First-principles data

## Sr3CrN3 (space group P63/m), +1% uniaxial strain along [1-100]
DFT (PBE) results
atomic volume: 20.0 Å3/atom

## Fe$_{3}$Ni$_{3}$P$_{2}$ (space group C2, No. 5)
DFT (PBE) results
atomic volume: 11.1 Å3/atom

## ordered Si$_{0.5}$Ge$_{0.5}$ (space group Pmm2, No. 25), -1.5% (001) biaxial strain
r2SCAN meta-GGA results
atomic volume: 21.1 Å3/atom

## TaMnFe4 (space group P63mc)
SevenNet-0 (machine-learned potential) results
atomic volume: 12.3 Å3/atom

## AgAl (space group P-6m2)
BLYP results
atomic volume: 18.3 Å3/atom
measured: AgAl (R-3m): volume = 17.18 Å³/atom (diffraction)

## Cd$_{4}$SSe$_{2}$Te (space group P3m1, No. 156)
r2SCAN meta-GGA results
atomic volume: 29.6 Å3/atom

## ordered Mg$_{0.5}$Zn$_{0.5}$O (space group P3m1, No. 156)
DFT-LDA results
atomic volume: 11.5 Å3/atom

## HfPtSe$_{4}$ (space group P$\bar{3}$m1, No. 164), -2.25% (0001) biaxial strain
rev-vdW-DF2 results
atomic volume: 22.6 Å3/atom

## CsNaPb$_{2}$Br$_{6}$ (space group P4/mmm, No. 123)
DFT (PBE) results
atomic volume: 43.3 Å3/atom

## Ga$_{2}$AlN$_{3}$ (space group R3, No. 146), +2.4% (0001) biaxial strain
PET-OMat-S (machine-learned potential) results
atomic volume: 11.8 Å3/atom

## ordered TaSi$_{0.5}$Ge$_{0.5}$ (space group Pmm2, No. 25)
PET-OMAD-S (machine-learned potential) results
atomic volume: 16.1 Å3/atom

## NaLiCr$_{3}$O$_{7}$ (space group Pm, No. 6)
PBE+U results
atomic volume: 11.8 Å3/atom

## spinel cadmium aluminate
CHGNet 0.3.0 (machine-learned potential) results
atomic volume: 10.8 Å3/atom

## Ni$_{5}$CdO$_{8}$ (space group P1, No. 1)
PBE+U results
atomic volume: 10.8 Å3/atom

## Ir2Cu3Al3 (space group P-6m2)
DFT (PBE) results
atomic volume: 14.9 Å3/atom

## BaPbO$_{2}$ (space group P4/mmm, No. 123)
r2SCAN meta-GGA results
atomic volume: 19.6 Å3/atom